Computed values

## Lu2InGe (Amm2, no. 38)
DFT-r2SCAN results
room-temperature resistivity: 30 micro-ohm cm

## TaMoPt6 (P-6m2)
DFT-r2SCAN results
room-temperature resistivity: 28 micro-ohm cm

## Heusler ScPd2Sn (Fm-3m, no. 225), +1% uniaxial strain along [001]
DFT-r2SCAN results
room-temperature resistivity: 48 micro-ohm cm
lab value: unstrained ScPd2Sn (Fm-3m): resistivity 86.38 μΩ cm (polycrystal, 300 K, ac van der Pauw four-probe)

## antiperovskite Lu3InN (Pm-3m, no. 221)
DFT-r2SCAN results
room-temperature resistivity: 23 micro-ohm cm